Computed values

Compound; Symmetry; System; experimental value; Method; Remark; Result
RbCuMnS₂; #119; biaxially strained by -1% in the (100) plane; -; GGA-PBEsol; -; "harmonic average of the effective mass of holes over crystal directions 1.152 m0; highest spin moment of any atom 3.590 μB; energy difference ΔE with respect to the unstrained lattice 1.175 meV atom⁻¹; avg. in-plane stress (+ = tension) -0.888 GPa"
Pd₄Au₃Ag₂In₃; #164; -; -; LDA; -; density of states within about 0.4 eV of the Fermi energy 0.339 states/eV per atom
TaAgCo₂; #123; lattice parameters set to TaRuCo₂ values; -; GGA-PBEsol; doubtful; density of states within about 0.2 eV of the Fermi energy 0.291 states/eV per atom
TaReSn₂S₈; #25; -; -; LDA; -; density of states within about 0.4 eV of the Fermi energy 0.339 states/eV per atom
InGaAsSb; #25; biaxially strained by +1.5% in the (001) plane; -; PBEsol+D3(BJ); -; "energy difference ΔE with respect to the unstrained lattice 2.842 meV atom⁻¹; avg. in-plane stress (+ = tension) 1.086 GPa"
WZ indium monoarsenide; -; -; InAs (cubic, F-43m): bulk modulus = 58 GPa; GFN1-xTB (tight binding); -; B0 53 GPa
Sn₂SSe; #31; -; -; rev-vdW-DF2; -; volume 25.9 Å3/atom
In₄As₃P; #215; +1.5% [001] uniaxial strain; -; AM05; -; "energy difference ΔE with respect to the unstrained lattice 0.947 meV atom⁻¹; uniaxial stress (+ tensile, − compressive) 0.769 GPa"
Pd₃PtGe₂Ga₂; #6; -; -; GGA-PBEsol; -; "mass density 10.62 g cm⁻³; average nearest-neighbour interatomic distance 2.492 Å; unit-cell parameter a 5.761 Å; lattice parameter b 3.413 Å; c 6.358 Å; lattice parameter β (conventional cell) 90.05 °"
MnFe5Sn2Ge2; Cm; -; -; r²SCAN; -; "density of states within about 0.2 eV of the Fermi energy 0.532 states/eV per atom; spin polarization ratio near the Fermi energy -24.46 %; highest spin moment of any atom 3.010 μB"
In₃GaP₄; #215; -3% [111] uniaxial strain; -; GGA-PBEsol; -; "unit-cell parameter a 5.738 Å; mass density 4.735 g cm⁻³; average nearest-neighbour interatomic distance 2.421 Å; shortest Ga–neighbor distance in the first coordination shell 2.352 Å; maximum distance from Ga to its first-shell neighbors 2.382 Å; ⟨ε⊥⟩ 0.717 %"
PrMn₂Ge₂C; #123; -; -; GGA-PBE; -; volume 14.4 Å3/atom
LaLuSe₃; #12; -; -; r²SCAN; -; harmonic average of the effective mass of holes over crystal directions 0.414 m0
HfZrN₂; #43; -; -; GGA-PBE; doubtful: it includes the strain energy of another functional's geometry; E_f -1.68 eV atom⁻¹
NaCoZr2F11; C2/m; +2% uniaxial strain along [010]; -; PET-OMat-S (machine-learned potential); -; "energy difference ΔE with respect to the unstrained lattice 2.125 meV atom⁻¹; uniaxial stress (+ tensile, − compressive) 2.257 GPa"
CoPd; #166; under 3 GPa pressure; CoPd (alloy, Fm-3m) at ambient pressure: ordered moment = 2 μB (for Co, neutron diffuse scattering); GGA-PBEsol; -; "density of states within about 0.2 eV of the Fermi energy 1.064 states/eV per atom; ⟨vF⟩ 3.619 10⁵ m/s; spin polarization ratio near the Fermi energy -72.95 %; highest spin moment of any atom 1.899 μB"
K3Cu3As2; R-3m; +1.5% biaxial strain in the (0001) plane; -; GGA-PBE; -; "harmonic average of the effective mass of holes over crystal directions 0.851 m0; energy difference ΔE with respect to the unstrained lattice 1.151 meV atom⁻¹; avg. in-plane stress (+ = tension) 0.534 GPa"
HgZnSSe; #160; -3.6% [0001] uniaxial strain; -; Stillinger-Weber (force field); -; "energy difference ΔE with respect to the unstrained lattice 8.314 meV atom⁻¹; uniaxial stress (+ tensile, − compressive) -3.068 GPa"
Co₂Ni₂Cu₄Al₇; #156; -; -; EAM (force field); -; B0 100 GPa
HfSnGe2O8; Cmm2; +2.4% biaxial strain in the (010) plane; -; HSE06@PBE; -; calculated band gap 3.02 eV
MgW; #65; (010)-plane biaxial strain: -3%, cell clamped out of plane; -; r²SCAN; -; density of states within about 0.2 eV of the Fermi energy 0.494 states/eV per atom
Ni₆PbSb; #123; -; -; MACE-MPA-0 (machine-learned potential); -; B0 153 GPa
Sc2RuBiO6; R3; -; -; SevenNet-0 (machine-learned potential); -; lowest optical phonon frequency at Γ (imaginary shown as negative) 95.53 cm⁻¹
MoWS₄; -; two-dimensional structure; -; GGA-PBEsol; -; electron affinity (EA) 4.04 eV